{"compound": "MgAg₅", "space_group": "P6̄2m, #189", "method": "SevenNet-l3i5 (machine-learned potential)", "ΔH_f [eV/atom]": -0.11}
{"compound": "NbIr", "space_group": "Cmmm, #65", "method": "RPA@r²SCAN", "remark": "doubtful: it includes the strain energy of another functional's geometry", "ΔH_f [eV/atom]": -0.54}
{"compound": "AlB2-type MgB2", "space_group": "P6/mmm", "expt.": "formation enthalpy -51.5 kJ/mol (calorimetry)", "method": "hybrid DFT (HSE06)", "remark": "doubtful: it includes the strain energy of another functional's geometry", "ΔH_f [eV/atom]": -0.12}
{"compound": "Ca₄Cd₄SiGe₃", "space_group": "I4mm, #107", "method": "DFT (LDA)", "remark": "doubtful: it includes the strain energy of another functional's geometry", "ΔH_f [eV/atom]": -0.51}
{"compound": "MgHgSeTe", "space_group": "P3m1, #156", "method": "DFT (LDA)", "remark": "doubtful: it includes the strain energy of another functional's geometry", "ΔH_f [eV/atom]": -0.57}
{"compound": "Ta2VPt", "space_group": "P4/mmm", "method": "RPA@r²SCAN", "ΔH_f [eV/atom]": -0.32}
{"compound": "SrCdNBr", "space_group": "R-3m", "method": "DFT (LDA)", "ΔH_f [eV/atom]": -1.15}
{"compound": "Ag₂Al₂SSe₃", "space_group": "C2, #5", "method": "DFT (LDA)", "ΔH_f [eV/atom]": -0.64}